First-principles data

| Formula | Space group | Case | Theory | Mean atomic volume [A^3/atom] | expt. |
|---|---|---|---|---|---|
| C11b niobium disilicide | I4/mmm | +0.5% (001) biaxial strain | LDA | 14.4 | unstrained NbSi2 (P6222): volume 14.60 Å³/atom (diffraction) |
| NiAs-type nickel sulphide | - | +1.2% (112̄0) biaxial strain | PBEsol | 12.9 | unstrained NiS (P63/mmc): volume 13.71 Å³/atom (300 K, diffraction) |
| Ag2Ga2SeS3 | P1 | P1 order with 58% unlike pairs | PBEsol | 21.7 | - |
| BaB₂ZrO₆ | R3̄ | -2% (0001) biaxial strain | PET-MAD-S 1.6 (machine-learned potential) | 13.1 | unstrained BaB2ZrO6 (R3c): volume 13.07 Å³/atom (diffraction) |
| SnGeHf₂O₈ | Cmm2 | - | PET-OMat-S (machine-learned potential) | 11.9 | - |
| γ-Cu3Sn | Fm-3m | - | LDA | 13.5 | Cu3Sn (Cmcm): volume 14.28 Å³/atom (293 K, diffraction) |
| titanium(IV) oxide(B) | - | -0.75% (100) biaxial strain | GFN1-xTB (tight binding) | 10.5 | unstrained TiO2 (P42/mnm): volume 10.41 Å³/atom (diffraction) |
| Al4Se3S | P3m1 | - | r²SCAN+D3(BJ) | 24.0 | - |
| cubic disilver oxide | - | - | LDA | 16.6 | volume 17.50 Å³/atom (diffraction) |
| RuCo₂Ni₂Si₁₀ | R3m | -3% strain applied along the [11̄00] axis | PBEsol | 13.0 | - |
| hcp Ag | P63/mmc | -0.75% biaxial strain in the (11-20) plane | SevenNet-0 (machine-learned potential) | 18.0 | unstrained Ag (P63/mmc): volume 17.81 Å³/atom (diffraction) |
| ilmenite-type magnesium metasilicate | - | - | PBEsol | 9.0 | volume 8.75 Å³/atom (diffraction) |